[DFT (PBE)] TiIrO4(010) (#65), 9.7 Å thick: calculated band gap = 0.00 eV
[DFT (PBE)] GeHfO4 (Cmmm), (100) surface, 13.1 Å film: mean distance to the nearest neighbour = 1.916 Å, distance between the film's outermost nuclei = 12.68 Å, shortest distance between two atoms = 1.792 Å
[mBJ] zinc blende ScN, aluminum-on-scandium substitution (Al(Sc)), 1 out of 16: calculated widest gap near the Fermi level = 3.517 eV, calculated gap between filled and empty levels = 3.517 eV; vs experiment: undoped ScN (Fm-3m): band gap = 0.9 eV
[HSE06@PBE] β-Ga2O3(100), 17.7 Å thick: electron affinity = 4.11 eV; vs experiment: electron affinity = 4 eV (single crystal, (100) face, photoemission spectroscopy)
[r2SCAN meta-GGA] NbWMo2 (Cmm2), (010) surface, 4.5 Å film: surface energy = 2.89 J/m2
[DFT (PBEsol)] delta2-MoN: volume = 9.8 Å³/atom; vs experiment: MoN (P63mc): volume = 10.01 Å³/atom (diffraction)
[r2SCAN+rVV10] GaAl2B3N6 (#156), germanium-on-boron substitution (Ge(B)) (site 2 of 3), 1 out of 12 (remark: doubtful: the moment doesn't fit the electron count, so bands are partly filled on this k-mesh): calculated widest gap near the Fermi level = 1.634 eV, calculated gap between filled and empty levels = 0.000 eV
[PET-MAD-S 1.6 (machine-learned potential)] CuTe2 (Pa-3), neutral Cu-on-Te antisite, 24-atom cell, Te-rich: formation energy = 1.03 eV
[r2SCAN meta-GGA] W4Mo3 (I4/mmm), (110) surface, 4.4 Å film (remark: doubtful): density of states within about 0.2 eV of the Fermi level = 0.829 states/eV per atom
[DFT (PBEsol)] MgMn6Ge6 (#191): calculated band gap = 0.00 eV
[DFT-LDA] ZnCdTe2 (#115): highest zone-centre vibration of the computed cell = 175.6 cm⁻¹, energy of mixing from CdTe and ZnTe in the F-43m structure = 10.57 meV/atom
[HSE06@PBE] zinc blende SiC(110), d_slab = 9.3 Å, hydrogen termination: calculated band gap = 2.98 eV; vs experiment: bulk SiC (3C, F-43m): band gap = 2.2 eV (298 K)
[optB86b-vdW] Ti3CrN4 (#221) (remark: doubtful: it includes the strain energy of another functional's geometry): formation energy = -1.63 eV/atom
[DFT (PBE)] TiMo (Cmmm), (100) surface, 4.8 Å film: surface energy = 2.43 J/m2
[PW91] Hf2ZrTi2N5(110) (#139), 6.6 Å thick: work function = 2.22 eV
[optB88-vdW] NbMoS4 (#187), bismuth-on-sulfur substitution (Bi(S)) (next to 3 Mo), 25% Bi-doped: density of states within about 0.4 eV of the Fermi level = 0.675 states/eV per atom
[HSE06@PBE] tetragonal LaOCl (#129): calculated smallest direct gap = 6.399 eV
[DFT (PBE)] Ba2CaMoO6 (I4/m), neutral Ba vacancy, 40-atom cell, from the pure elements: formation energy = 8.04 eV
[DFT (PBEsol)] Heusler CrFe2Al(110), 5.9 Å thick (remark: doubtful): calculated band gap = 0.00 eV
[PBE+D3] In2GaNSb2(100) (#119), 4.1 Å thick (remark: doubtful): work function = 4.02 eV
[optB88-vdW] Cs2CoNiCl6 (#164): largest spin moment on one atom = 2.490 μB
[r2SCAN meta-GGA] MgZnO2 (#166), neutral magnesium monovacancy (V(Mg)), 64 atoms per supercell, pure elements as reference: formation energy = 7.63 eV
[DFT (PBE)] MgCdZn3Se5 (#160), nitrogen-on-selenium substitution (N(Se)) (site 4 of 5), 20% N-doped: lattice constant c = 50.19 Å, mean distance from the doped site to its 4 nearest neighbours = 2.392 Å, change in volume per atom = -6.639 %
[DFT (PBEsol)] Li8Ag4Bi3Sb (P-43m): volume = 18.6 Å³/atom